Computed values

formula & space group & case & theory & result & expt. \\
\hline
MgGaON & Pca2₁ & - & r2SCANh & high-frequency dielectric constant 3.87; min ω_opt(Γ) 141 cm⁻¹; ω_max(Γ) with LO–TO splitting 763 cm⁻¹ & - \\
CsSbTe & P21/m & - & DFT-PBEsol & E_f -0.52 eV atom⁻¹ & - \\
Li₂Cd₃GeTe₃SeS₂ & P1 & - & G₀W₀@r2SCAN (with r2SCAN's spin-orbit coupling added) & computed lowest direct energy gap at the G0W0 level including spin–orbit interaction 2.11 eV; smallest vertical gap minus band gap by single-shot GW including spin-orbit effects 0.00 eV & - \\
AgGeTe₃ & R3m & - & r2SCAN+D4 & mean atomic volume 26.0 Å3/atom & - \\
Si₂ON₂ & Cmc2₁ & temperature: 300 & Boltzmann equation in PET-MAD, on a structure that the potential relaxed and DFT didn't & κC/(κP + κC) at room temperature (phonon BTE, ML potential) 0.41 %; four-phonon scattering rate normalized to the total rate for heat-carrying phonons at room temperature (BTE with MLP force constants) 6.3 %; phonon mean free path at 50% cumulative lattice thermal conductivity at room temperature (BTE, machine-learning potential) 187.8 nm; aa component of the lattice thermal conductivity tensor at room temperature (phonon Boltzmann equation, ML interatomic potential) 69.61 W/mK; bb component of the lattice thermal conductivity tensor at room temperature (BTE with MLIP force constants) 80.50 W/mK; κph ∥ c (300 K, BTE, ML potential) 80.92 W/mK & - \\
Ni4SiB & Pnma & - & r2SCAN, quasi-harmonic to first order & mean linear thermal expansion coefficient at room temperature from r2SCAN 11.5 ppm/°C; mean αL (r²SCAN, 300–1000 K) 12.7 ppm/°C; r2SCAN-calculated mean Grüneisen constant at room temperature 2.08; constant-volume thermal pressure coefficient at room temperature from the r2SCAN functional 7.70 MPa/K & - \\
Rb4HgGa12Sb6P4 & I-43m & temperature: 900, bands: hse06, carriers: electrons, doping: 19 & perturbation theory (r2SCAN) & high-frequency dielectric constant used as input to AMSET 14.2 & - \\
KHTe & Pbca & - & HSE06+D3 & E_f -0.58 eV atom⁻¹ & - \\
Sc₂BiS & R3̄m & - & Ziman's formula (on r2SCAN's electron-phonon coupling, with PBEsol's spin-orbit correction) & (1/ρ)(dρ/dT) of the phonon-limited resistivity at room temperature in r2SCAN with any SOC correction 0.367 % per K & - \\
CaGeN₂ & P4₁2₁2 & - & DFT (r2SCAN) & total magnetic moment per atom 0.00 Bohr magnetons per atom & - \\
Si₃O₆At & C2/m & - & G0W0 with the Bethe-Salpeter equation (from r2SCAN) & computed optical energy gap from BSE on top of G0W0 1.97 eV; lowest direct excitonic transition energy from G₀W₀ and the Bethe–Salpeter equation 2.01 eV; S1 exciton binding energy on the G₀W₀ band structure 2.42 eV & - \\
Au₂SiTe₃ & Cc & - & r2SCAN+rVV10 & shear elastic modulus 16 GPa; elastic modulus 42 GPa & - \\
2H-SiC & - & - & DFT (r2SCAN) & mean atomic volume 10.3 Å3/atom & volume = 10.34 Å³/atom (diffraction) \\
YIrGe & Pnma & - & Meep, on r2SCAN & dense L/S contrast of the mask 96.7 %; two-pitch best-focus delta of the mask 5.9 nm & - \\
BeGa2SnAs4 & I-42m & (102) surface & DFT (r2SCAN) & IP 5.17 eV & - \\
Ba₂In₂O₄(O₂) & Amm2 & - & DFT (r2SCAN) & K0 107 GPa & - \\